Computed values

half-Heusler LiZnAs in F-43m
functional: MACE-MPA-0 (machine-learned potential)
Hill shear modulus: 32.41 GPa
isotropic Young's modulus in the Voigt–Reuss–Hill (VRH) scheme: 82.45 GPa
second-order elastic constant C11: 95.30 GPa
second-order elastic constant C12: 42.80 GPa
second-order elastic constant C44: 37.31 GPa
ν (Hill average): 0.272

ZrS2 in P-3m1
functional: r2SCAN+rVV10
Hill shear modulus: 25.83 GPa
isotropic Young's modulus in the Voigt–Reuss–Hill (VRH) scheme: 63.08 GPa
second-order elastic constant C11: 142.9 GPa
second-order elastic constant C12: 28.56 GPa
second-order elastic constant C13: 8.65 GPa

rock-salt hafnium nitride in Fm-3m
functional: PET-MAD-S 1.6 (machine-learned potential)
Hill shear modulus: 130.4 GPa
isotropic Young's modulus in the Voigt–Reuss–Hill (VRH) scheme: 329.5 GPa
second-order elastic constant C11: 536.7 GPa
second-order elastic constant C12: 79.65 GPa
second-order elastic constant C44: 87.94 GPa
ν (Hill average): 0.263
expt.: shear modulus = 202 GPa (cubic), Young's modulus = 420 GPa (ceramic, 298 K, 5% porosity), C11 = 679 GPa (rock salt), C12 = 119 GPa (295 K, neutron scattering), C44 = 150 GPa (rock salt), Poisson's ratio = 0.25 (cubic)

triclinic Ag1 Lu1 O12 Sb4 in P-1
functional: PET-MAD-S 1.6 (machine-learned potential)
Hill shear modulus: 49.91 GPa
isotropic Young's modulus in the Voigt–Reuss–Hill (VRH) scheme: 128.6 GPa
ν (Hill average): 0.288
aggregate compressional wave velocity VP: 5.100 km/s
vt (polycrystal): 2.781 km/s
θD from elastic constants: 385.5 K

orthorhombic C1 Hf2 N2 Zr1 in Imm2
functional: PET-OMat-S (machine-learned potential)
Hill shear modulus: 152.9 GPa
isotropic Young's modulus in the Voigt–Reuss–Hill (VRH) scheme: 377.9 GPa
ν (Hill average): 0.236
aggregate compressional wave velocity VP: 6.302 km/s
vt (polycrystal): 3.705 km/s
θD from elastic constants: 532.1 K

monoclinic iridium platinum palladium silicide Ir2PtPdSi4 in Pm
functional: PET-MAD-S 1.6 (machine-learned potential)
Hill shear modulus: 98.91 GPa
isotropic Young's modulus in the Voigt–Reuss–Hill (VRH) scheme: 249.2 GPa
ν (Hill average): 0.260
aggregate compressional wave velocity VP: 5.184 km/s
vt (polycrystal): 2.952 km/s
θD from elastic constants: 399.7 K

rock-salt aluminum arsenide in Fm-3m
functional: GFN1-xTB (tight binding)
Hill shear modulus: 35.39 GPa
isotropic Young's modulus in the Voigt–Reuss–Hill (VRH) scheme: 93.90 GPa
ΔE relative to the ZB phase: -84.52 meV/atom
expt.: AlAs (F-43m): shear modulus = 42.4 GPa, Young's modulus = 116 GPa

trigonal ordered Ga0.5Al0.5P in P3m1, lattice fixed to that of GaAlAs2
functional: LDA
Hill shear modulus: 47.01 GPa
isotropic Young's modulus in the Voigt–Reuss–Hill (VRH) scheme: 108.6 GPa
second-order elastic constant C11: 120.5 GPa
second-order elastic constant C12: 23.56 GPa
second-order elastic constant C13: 12.11 GPa

orthorhombic hafnium iridium silicide HfIrSi2 in Pmma
functional: PET-OMat-S (machine-learned potential)
Hill shear modulus: 61.26 GPa
isotropic Young's modulus in the Voigt–Reuss–Hill (VRH) scheme: 162.2 GPa
ν (Hill average): 0.324
aggregate compressional wave velocity VP: 4.609 km/s
vt (polycrystal): 2.352 km/s
θD from elastic constants: 311.3 K

trigonal Al3 As1 P2 in P3m1
functional: LDA
Hill shear modulus: 47.06 GPa
isotropic Young's modulus in the Voigt–Reuss–Hill (VRH) scheme: 118.9 GPa
second-order elastic constant C11: 155.6 GPa
second-order elastic constant C12: 52.60 GPa
second-order elastic constant C13: 42.85 GPa

rhombohedral C3 Ge2 Si4 Sn1 in R3m
functional: PET-MAD-S 1.6 (machine-learned potential)
Hill shear modulus: 61.21 GPa
isotropic Young's modulus in the Voigt–Reuss–Hill (VRH) scheme: 157.3 GPa
second-order elastic constant C11: 206.7 GPa
second-order elastic constant C12: 60.33 GPa
second-order elastic constant C13: 77.07 GPa
second-order elastic constant C33: 266.4 GPa

triclinic O12 Sb3 Sr5 in P-1
functional: MACE-MPA-0 (machine-learned potential)
Hill shear modulus: 57.08 GPa
isotropic Young's modulus in the Voigt–Reuss–Hill (VRH) scheme: 145.7 GPa
ν (Hill average): 0.276
aggregate compressional wave velocity VP: 5.745 km/s
vt (polycrystal): 3.195 km/s
θD from elastic constants: 431.7 K

SnSi7 in P-43m
functional: GFN1-xTB (tight binding)
Hill shear modulus: 39.69 GPa
isotropic Young's modulus in the Voigt–Reuss–Hill (VRH) scheme: 103.1 GPa
second-order elastic constant C11: 124.7 GPa
second-order elastic constant C12: 65.47 GPa
second-order elastic constant C44: 48.31 GPa

cubic Nb-Ni-Al compound NbNiAl2 in Fm-3m
functional: MACE-MPA-0 (machine-learned potential)
Hill shear modulus: 37.90 GPa
isotropic Young's modulus in the Voigt–Reuss–Hill (VRH) scheme: 104.7 GPa
second-order elastic constant C11: 191.8 GPa
second-order elastic constant C12: 124.0 GPa
second-order elastic constant C44: 40.86 GPa
ν (Hill average): 0.381

monoclinic ordered Cd0.5Zn0.5WO4 in P2
functional: CHGNet 0.3.0 (machine-learned potential)
Hill shear modulus: 25.96 GPa
isotropic Young's modulus in the Voigt–Reuss–Hill (VRH) scheme: 72.19 GPa
ν (Hill average): 0.391
aggregate compressional wave velocity VP: 4.394 km/s
vt (polycrystal): 1.862 km/s
θD from elastic constants: 270.4 K

trigonal zirconium tantalum germanide ZrTa2Ge3 in P-3m1
functional: MACE-MPA-0 (machine-learned potential)
Hill shear modulus: 59.24 GPa
isotropic Young's modulus in the Voigt–Reuss–Hill (VRH) scheme: 155.3 GPa
second-order elastic constant C11: 206.2 GPa
second-order elastic constant C12: 75.65 GPa
second-order elastic constant C13: 121.2 GPa
second-order elastic constant C33: 188.9 GPa

rock-salt NaBr in Fm-3m
functional: MACE-MPA-0 (machine-learned potential)
Hill shear modulus: 11.37 GPa
isotropic Young's modulus in the Voigt–Reuss–Hill (VRH) scheme: 28.35 GPa
second-order elastic constant C11: 37.73 GPa
second-order elastic constant C12: 9.15 GPa
second-order elastic constant C44: 9.75 GPa
ν (Hill average): 0.247
expt.: shear modulus = 11.6 GPa, Young's modulus = 29 GPa, C11 = 40.37 GPa (NaCl type, single crystal, 298 K, adiabatic), C12 = 9.86 GPa (4.2 K), C44 = 9.7 GPa (rock-salt, single crystal, 293 K), Poisson's ratio = 0.27 (single crystal, 300 K, isotropic average of handbook single-crystal elastic constants)

trigonal ordered Cd0.25Mg0.75S0.75Te0.25 in P3m1
functional: PET-OMAD-S (machine-learned potential)
Hill shear modulus: 14.94 GPa
isotropic Young's modulus in the Voigt–Reuss–Hill (VRH) scheme: 40.72 GPa
second-order elastic constant C11: 72.68 GPa
second-order elastic constant C12: 42.15 GPa
second-order elastic constant C13: 35.60 GPa
second-order elastic constant C33: 74.73 GPa

KVOS in Pmm2
functional: SevenNet-0 (machine-learned potential)
remark: doubtful: it relaxed to a cell whose proportions differ from the given one's by over 8%
Hill shear modulus: 16.24 GPa
isotropic Young's modulus in the Voigt–Reuss–Hill (VRH) scheme: 42.98 GPa
ν (Hill average): 0.323
aggregate compressional wave velocity VP: 4.889 km/s
vt (polycrystal): 2.499 km/s
θD from elastic constants: 297.3 K

tetragonal yttrium scandium indium nitride YSc2InN4 in P4/mmm
functional: MACE-MPA-0 (machine-learned potential)
Hill shear modulus: 125.2 GPa
isotropic Young's modulus in the Voigt–Reuss–Hill (VRH) scheme: 305.4 GPa
second-order elastic constant C11: 357.8 GPa
second-order elastic constant C12: 73.20 GPa
second-order elastic constant C13: 107.8 GPa
second-order elastic constant C33: 337.5 GPa

tetragonal Ag-Cu-Ni-Sn compound Ag3CuNi2Sn2 in P-4m2
functional: SevenNet-l3i5 (machine-learned potential)
remark: doubtful: it relaxed to a cell whose proportions differ from the given one's by over 8%
Hill shear modulus: 21.33 GPa
isotropic Young's modulus in the Voigt–Reuss–Hill (VRH) scheme: 60.30 GPa
second-order elastic constant C11: 146.1 GPa
second-order elastic constant C12: 95.79 GPa
second-order elastic constant C13: 108.0 GPa
second-order elastic constant C33: 127.4 GPa

tetragonal As2 Ga3 P1 in I-4m2
functional: GFN1-xTB (tight binding)
Hill shear modulus: 31.87 GPa
isotropic Young's modulus in the Voigt–Reuss–Hill (VRH) scheme: 81.33 GPa
second-order elastic constant C11: 108.5 GPa
second-order elastic constant C12: 27.84 GPa
second-order elastic constant C13: 45.30 GPa
second-order elastic constant C33: 90.10 GPa

1T-tin diselenide
functional: PET-OMAD-S+D3(BJ) (machine-learned potential)
Hill shear modulus: 20.62 GPa
isotropic Young's modulus in the Voigt–Reuss–Hill (VRH) scheme: 54.41 GPa
second-order elastic constant C11: 110.8 GPa
second-order elastic constant C12: 41.41 GPa
second-order elastic constant C13: 37.67 GPa
second-order elastic constant C33: 46.45 GPa

VW7N8 in P3m1
functional: SevenNet-0 (machine-learned potential)
Hill shear modulus: 122.3 GPa
isotropic Young's modulus in the Voigt–Reuss–Hill (VRH) scheme: 332.3 GPa
second-order elastic constant C11: 535.5 GPa
second-order elastic constant C12: 308.2 GPa
second-order elastic constant C13: 256.1 GPa
second-order elastic constant C33: 865.2 GPa